1. cesium triiodide (CsI3) (space group Pnma, no. 62): DFT-PBEsol volume 46.5 Å³ per atom [experiment: volume = 47.45 Å³/atom (diffraction)]
2. SrCo2As2(101) surface (space group I4/mmm, no. 139), film thickness 3.8 Å: RPBE ionization potential 4.28 eV
3. GaAl5As6 (space group P3m1, no. 156), point defect Zn_Al (site 4 of 5), 1 of 15 replaced: DFT-PBE substitution energy 1.15 eV
4. GaBP2 (space group P-4m2, no. 115): DFT-PBE (remark: doubtful: the cell and its end members may not have kept one structure) energy of mixing from GaP and BP in the F-43m structure 233.0 meV/atom
5. InGaS2 (space group P-6m2, no. 187), point defect Br_S (next to 3 In), 6.25% Br substitution: PBEsol+D3(BJ) (remark: doubtful: the moment doesn't fit the electron count, so bands are partly filled on this k-mesh) net spin moment of the cell 0.556 μB, largest spin moment on one atom 0.091 μB
6. titanium dioxide (TiO2) (space group Cmmm, no. 65), point defect Bi_Ti (site 2 of 2), biaxial ε∥ = +3% on (110), doping level 1/8: DFT-PBE (remark: doubtful: it includes the strain energy of another functional's geometry) substitution energy 7.31 eV
7. cuprostibite (dicopper antimonide): DFT-PBEsol density of states within about 0.2 eV of the Fermi level 0.316 states/eV per atom
8. LaSO(110) surface (space group Cmce, no. 64), film thickness 8.0 Å: DFT-PBEsol ionization potential 3.65 eV
9. InAl3P3As (space group Cm, no. 8): DFT (LDA) volume 21.7 Å³ per atom
10. Al3InAsSb3 (space group R3m, no. 160): PET-OMat-S (machine-learned potential) bulk modulus 49 GPa
11. Al3PAs2 (space group P3m1, no. 156): DFT-r2SCAN transverse speed of sound in a polycrystal 3.789 km/s, elastic Debye temperature 446.7 K
12. niobium carbide (NbC) (space group P63/mmc, no. 194), (10-10) facet, film thickness 21.6 Å: DFT-r2SCAN work function 3.54 eV [experiment: NbC (Fm-3m): work function = 4.1 eV]
13. NbW2MoSi8 (space group Cmmm), (010) surface, 4.0 Å film: DFT-PBEsol mean distance to the nearest neighbour 2.486 Å, distance between the film's outermost nuclei 2.466 Å, shortest distance between two atoms 2.445 Å
14. Si3C2 (space group Cm, no. 8): DFT-PBE formation energy 0.44 eV per atom
15. Ba2ZrTaO6 (space group Cmmm), Sr substituting for Ba, 1 in 6: DFT-r2SCAN density of states within about 0.4 eV of the Fermi level 0.192 states/eV per atom
16. ScInN2 (space group R-3m, no. 166), biaxial ε∥ = -2% in (0001) ∥ {111}_cubic: DFT-HSE06 calculated widest gap near the Fermi level 2.933 eV, calculated gap between filled and empty levels 2.933 eV
17. rock-salt cadmium oxide: DFT-PBEsol density of states within about 0.4 eV of the Fermi level 0.048 states/eV per atom
18. WC-type NbN (space group P-6m2), (11-20) surface, 4.4 Å film: DFT-PBE surface energy 2.88 J/m²
19. IrMoO5 (space group Amm2), (010) surface, 7.9 Å film: DFT-r2SCAN work function 5.35 eV
20. Pd4Se4TeS3 (space group P1, no. 1): DFT-PBEsol (remark: doubtful: the cell and its end members may not have kept one structure) energy of mixing from PdSeS and PdSeTe in the Pca21 structure 25.53 meV/atom
21. Pt6GeGaSi (space group P-6, no. 174): SCAN (remark: doubtful: it includes the strain energy of another functional's geometry) formation energy -0.55 eV per atom
22. zirconia (ZrO2) (space group Pca21, no. 29), (100) facet, film thickness 7.9 Å: DFT-PBEsol mean distance to the nearest neighbour 2.021 Å, distance between the film's outermost nuclei 7.169 Å, shortest distance between two atoms 2.015 Å
23. Sc2AlRu (space group P4/mmm, no. 123): DFT-r2SCAN density of states within about 0.4 eV of the Fermi level 0.453 states/eV per atom, shear modulus (Hill average) 65.39 GPa, Young's modulus (Hill average) 165.2 GPa, Poisson's ratio (Hill average) 0.264, longitudinal speed of sound in a polycrystal 6.301 km/s, transverse speed of sound in a polycrystal 3.571 km/s
24. W2S3O3 (space group Fmmm, no. 69): revTPSS density of states within about 0.4 eV of the Fermi level 0.307 states/eV per atom
25. HfZrS6, ultrathin sheet: DFT-PBEsol electron affinity 4.94 eV
26. LaYTa2O8 (space group P2, no. 3): MACE-MPA-0 (machine-learned potential) shear modulus (Hill average) 57.47 GPa, Young's modulus (Hill average) 149.9 GPa, highest zone-centre vibration of the computed cell 762.6 cm⁻¹, energy of mixing from YTaO4 and LaTaO4 in the P2/c structure 10.05 meV/atom, Poisson's ratio (Hill average) 0.304, longitudinal speed of sound in a polycrystal 5.259 km/s
27. LiSrSbS3 (space group P21/c, no. 14): PET-OMat-S (machine-learned potential) formation energy -1.19 eV per atom
28. osmium (Os) (space group P63/mmc, no. 194), (10-10) facet, film thickness 14.2 Å: DFT-r2SCAN (remark: doubtful: it includes the strain energy of another functional's geometry) surface energy 3.75 J/m²
29. CaHgGeSe3 (space group P-6), Ga substituting for Ge, 1 in 6: DFT-PBE substitution energy -0.69 eV
30. orthorhombic magnesium germanium nitride(100) surface (space group Pna21, no. 33), film thickness 13.9 Å: LAK electron affinity 3.31 eV
31. In3GaPAs3 (space group Pmm2, no. 25), point defect As_Ga[0], supercell size: 32 atoms, reference: pure elements: DFT-PBEsol formation energy 1.75 eV
32. AuCuSn2(10-10) surface (space group P-3m1, no. 164), film thickness 11.0 Å: DFT-PBEsol surface energy 0.83 J/m²